First-principles data

At the PBEsol0 level, stannite Cu2ZnGeSe4 (I-42m) (-2.4% uniaxial strain along [100]) shows a volume of 21.1 Å³/atom. In the lab, unstrained Cu2ZnGeSe4 (I-42m) shows a volume of 21.73 Å³/atom (diffraction).
At the r²SCAN level, SnNiCu (P42/mmc, tetragonal) shows a formation energy of -0.05 eV/atom.
According to HSE06, Zn4SnSe5 (Imm2, orthorhombic) ((001) plane strained biaxially by +1%) has a computed band gap of 1.43 eV.
According to r²SCAN, GeSiN2O (Cm, monoclinic) (remark: without LO-TO splitting) has a highest zone-center phonon of 1007 cm-1.
According to HSE06, Y2CuZnAs2O2 (P-4m2) (+2.4% biaxial strain in the (110) plane) has a computed band gap of 0.00 eV.
According to r²SCAN, SnAu2SSe2 (Cmc21, orthorhombic) has a volume of 29.9 Å³/atom.
At the GFN1-xTB (tight binding) level, ordered Ga0.2Al0.8P (I-4m2, tetragonal) shows a volume of 21.6 Å³/atom.
At the PET-MAD-S 1.6 (machine-learned potential) level, ZnSiAs2 (R3m, rhombohedral) ((11-20)-plane biaxial strain: +2%, cell clamped out of plane) shows a lowest optical phonon at the zone centre (negative if imaginary) of 67.23 cm⁻¹.
At the PBEsol level, MgAlB4 (P6/mmm) shows a density of states within about 0.2 eV of the Fermi level of 0.115 states/eV per atom.
According to rMS-RPBEl, W3Hf3Ge2Si (P-62m, hexagonal) has a volume of 16.7 Å³/atom.
According to HSE06, Al2O3 (R3m, rhombohedral) has a computed smallest direct gap of 6.040 eV. In the lab, Al2O3 (corundum, R-3c) shows a band gap of 9.1 eV (300 K, normal-incidence specular reflectance).
At the PBEsol level, Rb2TiCl4Br2 (I4/mmm) (+1.6% biaxial strain in the (001) plane) (remark: without LO-TO splitting) shows a highest zone-center phonon of 328 cm-1.